* alpha-Ge3N4: MACE-MPA-0 (machine-learned potential) atomic volume 13 A^3/atom
* hexagonal close-packed Ti: LDA N(E) within ~0.2 eV of E_F 1.043 states/eV per atom
* rhombohedral BaTiO3 (R3m), +1% biaxial strain in the (0001) plane: PBEsol atomic volume 13 A^3/atom; vs experiment: unstrained BaTiO3 (R3m): volume = 12.85 Å³/atom (diffraction)
* Ga3As2Bi (#119): r2SCAN formation enthalpy -0.3 eV/atom
* ordered W0.5Mo0.5S2 (#187), P = 3 GPa: PBE+D3(BJ) atomic volume 17 A^3/atom
* CsCl-type CoSi (Pm-3m): PW91 magnetic moment 0.3 Bohr magnetons per atom
* AuSbSe2 (C2/m): PBE mean distance d_avg of the 6 nearest atoms from the Se site 2.884 Å
* thortveitite-type Mn2P2O7 (C2/m), +1% biaxial strain in the (100) plane: LDA largest single-site spin moment (m_max) 4.370 Bohr magnetons, elastic strain energy 1.291 meV/atom, ⟨σ_∥⟩ (tension positive) 2.050 GPa
* B4Al2Sb2PN3 (#6): PBEsol formation enthalpy -0.2 eV/atom
* BaSrZr2O6 (#38): PBEsol (remark: doubtful) direction-averaged hole mass m_h (harmonic mean) 1.313 m0
* VGeGa (#43): SevenNet-l3i5 (machine-learned potential) (remark: without LO-TO splitting) highest-frequency Γ mode without LO–TO splitting 302 cm⁻¹
* CuAlCr4S8 (#216), (001)-plane biaxial strain: +1.5%, cell clamped out of plane: r2SCAN magnetic moment 0.9 Bohr magnetons per atom
* In3Al2GaS6, sheet: PBEsol (remark: doubtful) ionization energy 6.7 eV
* PbReSe4 (P3m1), at 0.5 GPa: rev-vdW-DF2 N(E) within ~0.2 eV of E_F 0.761 states/eV per atom, electron spin polarization in an energy window around E_F 14.85 %, largest single-site spin moment (m_max) 0.754 Bohr magnetons
* MnCoGe (#194), (0001) biaxial strain, ε = -2%: LDA magnetic moment 1.0 Bohr magnetons per atom; vs experiment: unstrained MnCoGe (Ni2In type, P63/mmc): saturation moment per atom = 0.92 μB (approximate)
* BiGaSe2Te (R3m): r²SCAN+D3(BJ) atomic volume 27 A^3/atom